Simulation summary

Q: What does PBEsol+SOC give for VPt2S6 (space group P-3m1)?
A: The net magnetization is 0.12 μB/atom.

Q: What does PBEsol give for MnGe (space group P6/mmm) (spins ferromagnetic)?
A: The net magnetization is 0.90 μB/atom.
In the lab, MnGe (B20, P213) shows a saturation moment per atom of 0.95 μB (in a saturating field, 5 K, approximate; field-induced technical saturation above about 13 T, helimagnet, magnetization curves).

Q: What does HSE06 give for Fe2Pd2Ni5 (space group C2/m, no. 12)?
A: The net magnetization is 1.26 μB/atom.

Task: estimate the r²SCAN result for ScTi2NbO7 (space group Cmcm, no. 63) (in the Lu2ScNbO7 lattice).
Answer: net magnetization 0.18 μB/atom

Task: estimate the r2SCAN+D3(BJ) result for Zr2VS4Se2 (space group P3m1, no. 156).
Answer: net magnetization 0.11 μB/atom

Q: What does PBEsol give for Cs2FeF5 (space group P4/mmm, no. 123)?
A: The net magnetization is 0.00 μB/atom.

Q: What does r²SCAN give for AgFeSnSe4 (space group Imma, no. 74) (+2% (001) biaxial strain)?
A: The net magnetization is 0.14 μB/atom.

Q: What does r²SCAN give for CaCrF6 (space group R-3m, no. 166)?
A: The net magnetization is 0.25 μB/atom.

Task: estimate the r2SCAN+rVV10 result for C10H22MnN4O16P4 (space group P-1, no. 2) (at 5 GPa).
Answer: net magnetization 0.09 μB/atom

Q: What does HSEsol give for Co2NiIr2Al5 (space group P1, no. 1) (ordered variant in Cm)?
A: The net magnetization is 0.23 μB/atom.

Q: What does PBEsol give for CaLa2RhO6 (space group R-3) (-1.5% biaxial strain in the (0001) plane)?
A: The net magnetization is 0.10 μB/atom.

Task: estimate the r²SCAN result for Sc3FeO6 (space group Cmc21) (spins ferromagnetic).
Answer: net magnetization 0.50 μB/atom

Q: What does r²SCAN give for LiZrCoPb (space group P42/mmc)?
A: The net magnetization is 0.15 μB/atom.

Q: What does r²SCAN give for Mn2Ga2Si (space group P-3m1) (-3% biaxial strain in the (0001) plane, other dimensions held)?
A: The net magnetization is 0.90 μB/atom.

Task: estimate the r²SCAN result for KNiRhCl6 (space group P-31c).
Answer: net magnetization 0.22 μB/atom

Task: estimate the HISS result for MnFeNi4Ga2 (space group P4/mmm, no. 123) (+3% strain along [001], no Poisson relaxation) (remark: doubtful: it relaxed to a cell whose proportions differ from the given one's by over 8%).
Answer: net magnetization 1.18 μB/atom

Q: What does PBEsol+SOC give for MnCo7 (space group P-6m2, no. 187) (remark: doubtful)?
A: The net magnetization is 0.78 μB/atom.

Q: What does PBEsol+SOC give for UCu4Al8 (space group I4/mmm, no. 139)?
A: The net magnetization is 0.19 μB/atom.

Task: estimate the rVV10 result for Ta2Re2S3Te5 (space group P3m1) (remark: doubtful: a missing or small moment may come from starting with too little spin, or none).
Answer: net magnetization 0.01 μB/atom

Task: estimate the PBEsol result for B20 MnSi (space group P213, no. 198) (at 5 GPa).
Answer: net magnetization 0.43 μB/atom
Experiment gives MnSi (cubic B20, P213) at ambient pressure a saturation moment per atom of 0.2 μB (single crystal, SQUID magnetometry).

Q: What does r²SCAN give for Fe5Co6Ga (space group Immm, no. 71)?
A: The net magnetization is 2.07 μB/atom.

Q: What does GAM give for MnCo4Te6 (space group R-3, no. 148) (remark: not the ground state)?
A: The net magnetization is 0.38 μB/atom.

Task: estimate the PBEsol result for IrFeZn6 (space group Pmm2, no. 25) (remark: not the ground state).
Answer: net magnetization 0.23 μB/atom

Q: What does PBEsol give for Ir2CoPdSi2 (space group P3m1, no. 156) (-3% (0001) biaxial strain)?
A: The net magnetization is 0.12 μB/atom.